| crystal | symmetry | system | lab value | method | remark | result |
|---|---|---|---|---|---|---|
| vacancy-ordered double perovskite cesium hexachlorostannate | - | +1.6% uniaxial strain along [001] | - | r²SCAN+D3(BJ) | - | elastic strain energy 0.250 meV per atom; axial stress under uniaxial loading (tensile positive) 0.242 GPa |
| phenacite-type germanium nitride | - | - | - | HSE06@PBE | - | calculated VBM–CBM gap 3.60 eV |
| monoclinic Sc5InN6 | C2/m | +0.8% biaxial strain in the (001) plane | - | PBE | - | elastic strain energy 1.646 meV per atom; mean in-plane normal stress in the tension-positive convention 2.933 GPa |
| cubic PdCuNiSn | F-43m | at 5 GPa | - | PBEsol | - | mean atomic volume 13.8 Å³/atom |
| trigonal Mn2STe | P3m1 | - | - | PBE | doubtful | E_f -0.32 eV atom⁻¹ |
| cubic aluminum antimonide | F-43m | - | band gap = 1.6 eV (sphalerite, 298 K) | GW (G0W0@PBE) | - | calculated VBM–CBM gap 1.76 eV |
| cubic perovskite PbSnO3 | Pm-3m | started as Pmmm | PbSnO3 (Fd-3m): band gap = 2.8 eV (powder, UV-vis diffuse reflectance) | TASK | - | calculated VBM–CBM gap 3.06 eV |
| trigonal Sc2InGaO6 | P-3m1 | - | - | r2SCAN | - | calculated min. direct gap 2.747 eV |
| I | Fmmm | at 2 GPa | - | r²SCAN+rVV10 | - | DOS near EF (about ±0.4 eV) 0.476 states/eV per atom |
| hexagonal Cr2PSi | P-6m2 | - | - | LDA | doubtful: it includes the strain energy of another functional's geometry | E_f -0.42 eV atom⁻¹ |
| alpha-Ti | P63/mmc | +4.5% uniaxial strain along [11-20], other dimensions held | - | GFN1-xTB (tight binding) | - | elastic strain energy 29.24 meV per atom; axial stress under uniaxial loading (tensile positive) 9.091 GPa |
| orthorhombic Ti2Pd3 | Cmcm | +3.6% shear strain between [010] and [001] | - | SevenNet-l3i5 (machine-learned potential) | - | elastic strain energy -0.095 meV per atom; shear stress τ -0.062 GPa |